Computed values

crystal  space group  system  theory  remark  result  measured
HfWB  P3m1  on the lattice of HfWC  GGA-PBEsol  -  D(E) averaged from about 0.2 eV below to about 0.2 eV above E_F 0.692 states/eV per atom; ⟨v_F⟩ 3.676 10⁵ m/s; Hill shear modulus 62.93 GPa; Young's modulus (Voigt–Reuss–Hill average) 173.8 GPa; C11 436.2 GPa; C12 129.2 GPa  -
spinel mercury thiochromite  -  -  GGA-PBEsol  doubtful  D(E) averaged from about 0.4 eV below to about 0.4 eV above E_F 0.085 states/eV per atom; near-E_F spin polarization 55.23 %  -
TaWMoP3  P3m1  +3% uniaxial strain along [0001]  DFT-LDA  -  unit-cell parameter a 3.180 angstrom; c-axis lattice parameter 9.919 angstrom; crystal density 10.58 g/cm³; mean NN distance 2.459 angstrom; shortest bond length from W to its first coordination sphere 2.446 angstrom; maximum first-shell W–neighbour separation r_max 2.456 angstrom  -
O6 Sn1 Sr2 Ti1  #123  -  rigid-ion Morse (force field)  -  cell volume per atom 12.8 Å³ per atom  -
TaPbSe2  P-6m2  -  GGA-PBEsol  -  ab-plane ρ × λ 13.85 10⁻¹⁶ Ω m²; ρλ figure of merit for c-axis transport 53.94 10⁻¹⁶ Ω m²  -
Al1 Ga2 In1 O6  #8  -1% biaxial strain in the (010) plane  MACE-MPA-0 (machine-learned potential)  -  strain energy E_s 2.032 meV per atom; ⟨σ_∥⟩ (tension positive) -2.832 GPa  -
InAlO3  R32  -  LDA (VWN)  -  calculated energy band gap 2.23 eV  -
Si4 Ta1 Ti1  #22  -  r²SCAN  -  unit-cell parameter a 4.787 angstrom; b 8.300 angstrom; c-axis lattice parameter 8.588 angstrom; crystal density 6.641 g/cm³; mean NN distance 2.535 angstrom; shortest bond length from Si to its first coordination sphere 2.514 angstrom  -
Ca1 Cd1 Hg6 S8  #111  at 8 GPa  GGA-PBEsol  -  hole effective mass (harmonic mean over directions) 0.244 m0  -
GaPO4  C2221  -  GGA-PBEsol  -  maximum first-shell P–neighbour separation r_max 1.543 angstrom  -
Cd1 S2 Se1 Zn2  #156  -1.2% biaxial strain in the (0001) plane  GGA-PBEsol  -  strain perpendicular to the (0001) plane 0.824 %  -
SiC  R3m  -  MACE-MPA-0 (machine-learned potential)  -  cell volume per atom 10.7 Å³ per atom  SiC (P3m1): volume 10.33 Å³/atom (diffraction)
LaLuO3  P3m1  -  r2SCAN+rVV10  doubtful  hole effective mass (harmonic mean over directions) 1.166 m0  -
Hf2 Se6 Ti1  #164  -  optB88-vdW  doubtful: the gap is so narrow that the bands may be crossed or inverted  calculated direct band gap 0.214 eV  -
Ca1 Cd1 I4  #10  -  PBE+D3(BJ)  -  cell volume per atom 37.3 Å³ per atom  -
Al1 As5 Ga2 In2  #160  -  PET-MAD-S 1.6 (machine-learned potential)  -  cell volume per atom 25.1 Å³ per atom  -
O3 Sn1 W1  -  freestanding sheet  GGA-PBEsol  -  D(E) averaged from about 0.2 eV below to about 0.2 eV above E_F 0.553 states/eV per atom  -
scandium  #166  -  r²SCAN  -  calculated energy band gap 0.00 eV  Sc (P63/mmc): band gap 0 eV (a metal, no gap)
Nb1 O6 Rb2 V1  #225  -  rSCAN  doubtful  hole effective mass (harmonic mean over directions) 1.467 m0  -
Ge1 N4 Si2  #11  +2% biaxial strain in the (001) plane  HSE06@PBE  -  calculated energy band gap 4.68 eV  -
CdMgTe2  P3m1  -  RPBE  -  calculated direct band gap 1.266 eV  -
ThCr2Si2-type SrPd2Sb2  I4/mmm  -  PET-OMAD-S (machine-learned potential)  -  cell volume per atom 23.2 Å³ per atom  -
Ag1 Br4 Sc1  #10  -0.8% uniaxial strain along [001]  PBE+D3(BJ)  -  cell volume per atom 28.1 Å³ per atom  -
Cd1 Ge1 In2 O6  #187  -  PBE+D3(BJ)  -  crystal density 6.335 g/cm³; mean NN distance 2.007 angstrom; unit-cell parameter a 3.515 angstrom; c-axis lattice parameter 12.51 angstrom; average Ge-site bond length (2 nearest neighbors) 1.796 angstrom  -
TlGaSSe  -  sheet  BLYP  doubtful  ionization potential 5.36 eV  -
Ag1 Cu1 Ni2  #225  -  GGA-PBE  -  calculated energy band gap 0.00 eV  -
wurtzite gallium monophosphide  #186  -  GGA-PBE  -  crystal density 4.011 g/cm³; mean NN distance 2.381 angstrom; unit-cell parameter a 3.880 angstrom; c-axis lattice parameter 6.394 angstrom; minimum nearest-neighbour distance for Ga 2.381 angstrom  GaP (F-43m): density 4.13 g/cm³ (theoretical density); GaP (P63mc): a = 3.839, c = 6.34 Å (nanostructure, powder X-ray diffraction)
K1 Nb2 O6 Sc1  #123  -  GGA-PBEsol  -  E_form -2.53 eV per atom  -
ordered Sn₁.₅Si₀.₅C  #156  -  TPSS  doubtful: it includes the strain energy of another functional's geometry  E_form 0.38 eV per atom  -
molybdenum monophosphide  #194  started as NiAs type  DFT-LDA  -  D(E) averaged from about 0.4 eV below to about 0.4 eV above E_F 0.416 states/eV per atom  -
NiZnSnO4  Imma  -  r²SCAN  -  net magnetic moment μ 0.00 μB/atom  -
GeSi2O6  C222  +2% uniaxial strain along [100]  GGA-PBE  -  unit-cell parameter a 5.301 angstrom; b 9.112 angstrom; c-axis lattice parameter 5.661 angstrom; crystal density 2.730 g/cm³; mean NN distance 1.651 angstrom; ⟨ε_⊥⟩ -0.709 %  -